DFT results

With rigid-ion Morse (force field), we obtain for Sr2ZrSnO6 (space group I4/m) (+1.5% biaxial strain in the (001) plane) an average volume per atom of 14.1 A^3/atom.

Calculations on 2H-InAs with hybrid DFT (HSE06) yield a theoretical bandgap of 0.21 eV. Experimentally, InAs (wurtzite, P63mc) has a band gap of 0.48 eV (nanostructure, 10 K, polarized photocurrent spectroscopy).

Calculations on monoclinic ordered Sb₂Te₀.₇₅Se₂.₂₅ (space group Pm) (+0.5% strain applied along the [010] axis) with PBE+D3(BJ) yield a unit cell dimension a of 11.39 Å, a b lattice parameter of 4.072 Å, a lattice parameter c of 11.95 Å, a calculated density of 6.197 g/cm^3, a ⟨d_NN⟩ of 2.727 Å and a shortest center-to-vertex distance in the Te coordination polyhedron of 2.942 Å.

Calculations on TaNbO5 (space group Cm) (-2.25% biaxial strain in the (001) plane) with PET-MAD-S 1.6 (machine-learned potential) yield a strain-induced change in total energy of 9.275 meV per atom and a mean biaxial stress (tension positive) of -3.645 GPa.

With rSCAN, we obtain for cubic Sn₃SrTe₄ (space group Pm3̄m) an average volume per atom of 33.9 A^3/atom.

Calculations on cubic Li₃Ge (space group Fm3̄m) with DFT (r2SCAN) yield a density of states within about 0.2 eV of the Fermi energy of 0.325 states/eV per atom, a mean magnitude of the group velocity on the Fermi surface of 7.694 10⁵ m/s, a shear modulus (VRH average) of 25.02 GPa, a modulus of elasticity (Hill average) of 60.61 GPa, an elastic stiffness constant C11 of 48.15 GPa and an elastic stiffness constant C12 of 28.42 GPa.

Calculations on rhombohedral Ga₄As₃ (space group R3̄m) with DFT (PBEsol) yield a calculated density of 6.327 g/cm^3, a ⟨d_NN⟩ of 2.603 Å, a unit cell dimension a of 3.791 Å, a lattice parameter c of 31.85 Å and an avg. 1NN shell distance (Ga site) of 2.640 Å.

With DFT (PBEsol), we obtain for orthorhombic Ge₉C (space group Imm2) (remark: doubtful) a density of states within about 0.2 eV of the Fermi energy of 0.057 states/eV per atom.

With DFT (PBEsol), we obtain for tetragonal ordered Na₂S₀.₅Se₀.₅ (space group P4/mmm) ((001) biaxial strain, ε = +1%) an ε_⊥ (normal to the (001) plane) of -0.619 %.

Calculations on cubic perovskite PbCsF₃ with DFT (PBEsol) yield an average volume per atom of 22.3 A^3/atom. Experimentally, it has a volume of 22.12 Å³/atom (diffraction).

With DFT (PBEsol), we obtain for orthorhombic PbSnSi₂O₈ (space group Pmmm) a calculated density of 6.819 g/cm^3, a ⟨d_NN⟩ of 1.848 Å, a unit cell dimension a of 2.988 Å, a b lattice parameter of 6.367 Å, a lattice parameter c of 6.529 Å and an average nearest-neighbor distance at the 6-coordinate Pb site of 2.110 Å.

Calculations on trigonal PbGe₂C (space group P3m1) (at 1.5 gigapascals) with DFT (LDA) yield a density of states within about 0.2 eV of the Fermi energy of 0.455 states/eV per atom.

Calculations on AlB7N8 (space group Cmm2) with GFN1-xTB (tight binding) yield an average volume per atom of 10.2 A^3/atom.

Calculations on HfSnO4 (space group P21/c) with DFT (r2SCAN) yield a structural energy difference relative to the R3̄m form of -145.1 meV per atom.

With PET-MAD-S 1.6 (machine-learned potential), we obtain for TaC (space group F-43m) an average volume per atom of 14.0 A^3/atom. In experiments on TaC (Fm-3m), the volume is 11.04 Å³/atom (diffraction).

With DFT (r2SCAN), we obtain for rhombohedral MoSeTe (space group R3m) (remark: doubtful: it includes the strain energy of another functional's geometry) a formation enthalpy of -0.49 eV per atom.

Calculations on δ-MoN (space group P63mc) (-1.2% biaxial strain in the (0001) plane) with DFT (PBE) yield an average volume per atom of 10.0 A^3/atom. Experiment gives unstrained MoN (P63mc) a volume of 10.01 Å³/atom (diffraction).

With DFT (PBEsol), we obtain for monoclinic TiZrHf₂N₄ (space group P2/m) a density of states within about 0.2 eV of the Fermi energy of 0.352 states/eV per atom.

Calculations on wurtzite AlAs (space group P63mc) with PBEsol0 yield a theoretical minimum direct band gap of 3.262 eV. Experiment gives AlAs (F-43m) a smallest direct gap of 3.01 eV (300 K).

Calculations on monoclinic FeNaO₂ (space group C2/m) ((001) biaxial strain, ε = +0.75%) with DFT (PBE) yield a total magnetic moment per atom of 0.00 Bohr magnetons per atom. In experiments on unstrained FeNaO2 (R-3m), the saturation moment per atom is 1.25 μB (in a saturating field, pulsed-field magnetization to 25 T).

With vdW-DF-cx, we obtain for hexagonal TaGe (space group P6₃/mmc) a density of states within about 0.2 eV of the Fermi energy of 0.485 states/eV per atom.

Calculations on orthorhombic ThO₂ (space group Pnma) with DFT (PBEsol) yield an ε(0) of 35.7. Experiment gives ThO2 (Fm-3m) a static permittivity of 18.6 (bulk material).

Calculations on trigonal NbTaN (space group P3m1) with DFT (PBE) yield an elastic stiffness constant C13 of 193.6 GPa, an elastic stiffness constant C33 of 416.8 GPa, an elastic stiffness constant C44 of 112.9 GPa, a Drude plasma energy ħω_p averaged over directions of 5.845 eV, an intraband plasma energy for polarisation parallel to the basal plane of 5.613 eV and a c-axis Drude plasma frequency of 6.284 eV.

Calculations on tetragonal NiRuSi₄ (space group P4/mmm) with DFT (LDA) yield an average volume per atom of 13.6 A^3/atom.